{"compound": "La16Ga8AsN23", "space_group": "P2, #3", "method": "r2SCAN+rVV10", "cell volume per atom [A^3/atom]": 16}
{"compound": "intermetallic Y2PdZn16", "space_group": "R3m, #160", "method": "r2SCAN", "cell volume per atom [A^3/atom]": 16}
{"compound": "Hf2ZrNi2", "space_group": "C2/m", "method": "r2SCAN", "cell volume per atom [A^3/atom]": 18}
{"compound": "iron(III) titanate", "space_group": "Cmcm, #63", "method": "r2SCAN+U", "cell volume per atom [A^3/atom]": 11, "experimental value": "volume = 11.32 Å³/atom (diffraction)"}